Computed values

| Compound | Symmetry | System | Functional | Result | experiment |
|---|---|---|---|---|---|
| H2 N3 Nb4 Os1 | P6₃/mmc | spin-restricted | r²SCAN | enthalpy of formation -0.81 eV per atom | - |
| LaBiS3 | Pnma | - | HSE06+D3 | theoretical energy band gap 2.37 eV | - |
| intermetallic Ti₂AgGa | I4/mmm | - | optB86b-vdW | net magnetic moment μ 0.00 μB per atom | - |
| tetragonal Ru2Si3 | P-4c2 | - | r²SCAN | average volume per atom 13.7 Å3/atom | volume = 13.47 Å³/atom (diffraction) |
| Ni3(BO3)2 | Pnnm | - | r²SCAN+U | net magnetic moment μ 0.00 μB per atom | - |
| H2 K4 S1 | R3̄m | - | r²SCAN+rVV10 | density 1.46 g/cm3; decomposition energy (negative if stable) 63 meV per atom; cohesive energy (E_coh) 2.29 eV per atom | - |
| potassium platinum arsenide (K₂PtAs₂) | Cmcm | - | r²SCAN | decomposition energy (negative if stable) 1 meV per atom | - |
| Hf3Co2RhSn3 | P-62m | - | r²SCAN | shear modulus of elasticity 73 GPa; Young's modulus E 189 GPa | - |
| O3 Si1 Zn1 | Cmme | compare: mixture | GGA-PBEsol | V_0 (PBEsol) 14.01 Å3/atom; E_form at the PBEsol level -2.278 eV per atom | O3 Si1 Zn1 (C2/c): volume = 11.05 Å³/atom (diffraction); O3 Si1 Zn1 (phase not stated): formation enthalpy = -1260 kJ/mol, or -2.612 eV/atom (298 K) |
| B2 Na1 Nb1 O6 | R3̄ | - | r²SCAN | average volume per atom 10.9 Å3/atom | - |
| Cl5 Mo1 N10 Tc1 | Pm | - | r²SCAN | density 2.45 g/cm3; decomposition energy (negative if stable) 58 meV per atom; cohesive energy (E_coh) 4.29 eV per atom; total density of states (TDOS) at E_F 0.21 per eV per atom | - |
| scandium tantalum nitride (ScTaN₂) | R3̄m | spin-restricted | r²SCAN | density 9.74 g/cm3; cohesive energy (E_coh) 7.11 eV per atom; total density of states (TDOS) at E_F 0.31 per eV per atom | - |
| anticotunnite Na₂S | - | - | r²SCAN | density 2.05 g/cm3; decomposition energy (negative if stable) 35 meV per atom; cohesive energy (E_coh) 2.94 eV per atom | Na2S (Fm-3m): cohesive energy = 2.94 eV per atom (heats of formation); Na2S (fluorite, Fm-3m): density = 1.86 g/cm³ (pycnometric) |
| barium aluminum germanide (BaAlGe) | P6̄m2 | - | r²SCAN+rVV10 | net magnetic moment μ 0.00 μB per atom | - |
| brannerite-type CdV₂O₆ | - | - | HSE | theoretical energy band gap 3.62 eV | - |
| Na8Li3Au5O8 | Pm | - | r²SCANh | theoretical minimum direct band gap 3.14 eV; density 5.68 g/cm3 | - |
| NaTaN2 | R-3m | - | GGA-PBE | theoretical energy band gap 1.31 eV | - |
| Cl1 Eu1 H2 O2 | P2₁/m | - | r²SCAN+rVV10 | average volume per atom 11.9 Å3/atom | - |
| Gd2O | R-3m | - | r²SCAN | largest atom-resolved magnetic moment 7.17 μB; saturation magnetisation μ_0M_s 0.00 T; energetic preference for ferromagnetism over the lowest-lying alternative ordering -144.1 meV per magnetic atom | - |
| Cs2Ag2F13 | P-1 | - | r²SCAN | largest atom-resolved magnetic moment 0.76 μB; saturation magnetisation μ_0M_s 0.04 T; energetic preference for ferromagnetism over the lowest-lying alternative ordering 0.0 meV per magnetic atom | - |
| Li2BeF4 | Fd-3m | - | r²SCAN | density 2.85 g/cm3; decomposition energy (negative if stable) 11 meV per atom; cohesive energy (E_coh) 4.82 eV per atom | - |
| rubidium gold bromide (RbAuBr₃) | I4/mmm | - | r²SCAN+rVV10 | density 5.35 g/cm3; decomposition energy (negative if stable) -5 meV per atom; cohesive energy (E_coh) 2.75 eV per atom | - |
| intermetallic LuPtSn | P6̄2m | - | r²SCAN | density 12.97 g/cm3; total density of states (TDOS) at E_F 0.30 per eV per atom | - |
| manganese nickel carbide (Mn₃NiC) | Pm3̄m | - | r²SCAN | density 6.63 g/cm3; cohesive energy (E_coh) 4.42 eV per atom; total density of states (TDOS) at E_F 0.489 per eV per atom | - |